DFT-LDA gives the (11-20) surface of HfTiC2 [R-3m] (9.4 Å film) a work function of 3.92 eV.
GGA-PBEsol predicts that a (100)-oriented surface of Ti₄CN [No. 119] (4.2 Å thin film) has a work function of 3.61 eV.
GGA-PBEsol gives a (11-20)-oriented surface of GaInLi₃ [No. 160] (9.2 Å thin film) a work function of 3.85 eV.
When TaSe2 (P63/mmc) is measured, the work function is 5.5 eV (film, 4 layers, in-situ ultraviolet photoemission). r²SCAN gives a 2D sheet of 4Hc-TaSe₂ [No. 186] (1 layer thick) a work function of 5.50 eV.
GGA-PBEsol gives a (110)-cut slab of FeCo (approx. thickness 10 Å, Ti instead of the outermost Fe) a work function of 4.32 eV.
When Sb (R-3m) is measured, the work function is 4.56 eV (mean of literature values, surface cleanliness less certain). GGA-PBE predicts that a (10-11)-oriented surface of gray antimony (Sb) (7.2 Å thin film) has a work function of 4.46 eV.
PW91 gives a (001)-oriented surface of rutile-type OsO₂ (8.0 Å thin film) a work function of 3.87 eV.
GGA-PBEsol gives a (100)-oriented surface of MgCuS₂ [No. 12] (6.7 Å thin film) a work function of 5.30 eV.